DFT results

1. cubic GaRh₅S₈ in #216: r2SCAN meta-GGA magnetisation 0.096 T, spin polarisation at Fermi level -99 %
2. HgSiF6 in R-3: r²SCAN shifted to the HSE06 gap refractive index at long wavelengths 1.52, electronic permittivity 2.30, refractive index at 589 nm 1.53, birefringence at long wavelengths 0.001, birefringence at 589 nm 0.001, Abbe number 64
3. BaCa4Cu2N4 in P4/ncc: r2SCAN meta-GGA volume 19 Å³/atom [experiment: volume 19.39 Å³/atom (diffraction)]
4. cubic LiTaO₃ in #198: r²SCAN shifted to the HSE06 gap onset of direct absorption at 10 per μm 5.42 eV, direct absorption at 589 nm 0.00 per μm, efficiency of an ideal solar cell 0.5 μm thick by direct absorption 0.0 %
5. tetragonal Th₂SbON in #119: r2SCAN meta-GGA bulk modulus 104 GPa
6. Ti4CuSi4 in C2/m: r2SCAN meta-GGA bulk modulus 156 GPa
7. cubic Sr₂HfZrO₆ in #225: r2SCAN meta-GGA distance to the next valence band 0.00 eV
8. monoclinic Cu₂Ga₂Se₃S in #5: r2SCAN meta-GGA field gradient Vzz (Cu) -1.48 ×10²¹ V/m², field gradient's asymmetry (Cu) 0.74, quadrupole coupling size (Cu) 7.86 MHz, highest NQR line (Cu) 4.27 MHz, field gradient Vzz (Ga) -0.43 ×10²¹ V/m², field gradient's asymmetry (Ga) 0.69
9. hexagonal Ta₂GeB in #194: r2SCAN meta-GGA field gradient Vzz (Ta) -0.60 ×10²¹ V/m², field gradient's asymmetry (Ta) 0.00, quadrupole coupling size (Ta) 46.1 MHz, highest NQR line (Ta) 9.87 MHz, field gradient Vzz (Ge) -12.9 ×10²¹ V/m², field gradient's asymmetry (Ge) 0.00
10. monoclinic Sc₄As₂PSe in #10: r2SCAN meta-GGA elastic constant (C46) 16.9 GPa
11. C8H17N3O5 in P21: r²SCAN+rVV10 nearest neighbours (H–O) 0.97 Å, nearest neighbours (H–N) 1.02 Å, nearest neighbours (C–H) 1.09 Å, nearest neighbours (C–O) 1.24 Å
12. hexagonal PF₅ in #194: r²SCAN+rVV10 electron density of states mass 0.68 m_e, effective density of conduction states at 300 K 1.4e+19 per cm³, distance to the next conduction band 2.01 eV, hole mass 14 m_e, hole density of states mass 18 m_e, effective density of valence states at 300 K 1.9e+21 per cm³